First-principles data

Calculations on alpha-PbO [P4/nmm] (+1.5% biaxial strain in the (110) plane) with rVV10 (remark: without LO-TO splitting) yield a maximum zone-center phonon frequency (no LO-TO splitting) of 388 cm-1.
Calculations on Pb3ZnSe4 [P4/mmm, no. 123] with PBEsol yield a Hill-averaged shear modulus G_H of 25.96 GPa, a Hill-averaged Young's modulus of 66.63 GPa, a second-order elastic constant C11 of 87.00 GPa, a second-order elastic constant C12 of 52.09 GPa, a second-order elastic constant C13 of 14.89 GPa and a second-order elastic constant C33 of 124.0 GPa.
With Stillinger-Weber (force field), we obtain for Hg3Zn4Te7 [I-4m2, no. 119] a K_0 of 48 GPa.
With HSE06, we obtain for Rb2HgGeSe4 [I-42m, no. 121] a computed energy gap of 2.6 eV.
With HSE06, we obtain for CdIn2GeSb2As2 [Fmm2, no. 42] a heat of formation of -0.2 eV per atom.
With HSE06, we obtain for TiAlMoNi [Cmm2, no. 35] (remark: doubtful: the cell and its end members may not have kept one structure) an enthalpy of mixing ΔH_mix from the P4/mmm end members Ti2MoNi and Al2MoNi of 7.463 meV atom⁻¹.
With HSE06+D3, we obtain for Mg2H2O3 [P-3m1] (-1% uniaxial strain along [11-20]) a lattice parameter a of 3.037 Å, a unit-cell edge length c of 7.302 Å, a crystallographic density D_x of 2.827 g/cc, a mean nearest-neighbour (NN) spacing of 1.432 Å, a d_min(O–first shell) of 0.957 Å and a longest O bond length in the first coordination shell of 2.139 Å.
With r²SCAN+D3(BJ), we obtain for Sr2LuBiO6 [Fm-3m] a max. Γ phonon freq. (computed cell) of 774.0 cm-1.
Calculations on NbN [P-62m, no. 189] with HISS yield a density of states within about 0.4 eV of the Fermi energy of 0.090 states/eV per atom and a max. Γ phonon freq. (computed cell) of 702.5 cm-1.
Calculations on In5P2As2Sb [I-4m2, no. 119] with PET-OMat-S (machine-learned potential) yield a min. optical phonon freq. at Γ (imag. as negative) of 37.54 cm-1, a mean phonon thermal conductivity κ_ph at a temperature of 300 K of 11.35 W/(m·K), a basal-plane (⊥ c) lattice thermal conductivity at T = 300 K of 13.00 W/(m·K) and a κ_l,avg (300 K, no isotope scattering) of 11.38 W/(m·K).
Calculations on Rh2NiSb [I4/mmm] with PBEsol yield a volume per atom of 14 Å^3/atom.
With HSE12, we obtain for Sb2S2Se [R-3m, no. 166] (at 3 GPa) a computed smallest valence-to-conduction band gap at the same k-point of 0.696 eV. Measurements on Sb2S2Se (alloy, Pnma) find a band gap of 1.42 eV (film, optical transmission).
With EV93, we obtain for Ti2Pt2GeSi [R3m, no. 160] a computed smallest valence-to-conduction band gap at the same k-point of 1.256 eV.
With PET-OMat-S (machine-learned potential), we obtain for SnGe4 [Imma, no. 74] (+2.4% biaxial strain in the (100) plane) an energy relative to the unstrained structure of 9.855 meV atom⁻¹ and a ⟨σ_∥⟩ (tension positive) of 2.473 GPa.
With r²SCAN+rVV10, we obtain for SrZn2GaGe [Imm2, no. 44] (remark: doubtful: it includes the strain energy of another functional's geometry) a heat of formation of -0.4 eV per atom.
With MACE-MPA-0+D3(BJ) (machine-learned potential), we obtain for RbCdIrBr6 [P312, no. 149] a Hill-averaged shear modulus G_H of 6.36 GPa, a Hill-averaged Young's modulus of 16.65 GPa, a second-order elastic constant C11 of 34.77 GPa, a second-order elastic constant C12 of 17.62 GPa, a second-order elastic constant C13 of 9.92 GPa and a second-order elastic constant C33 of 11.91 GPa.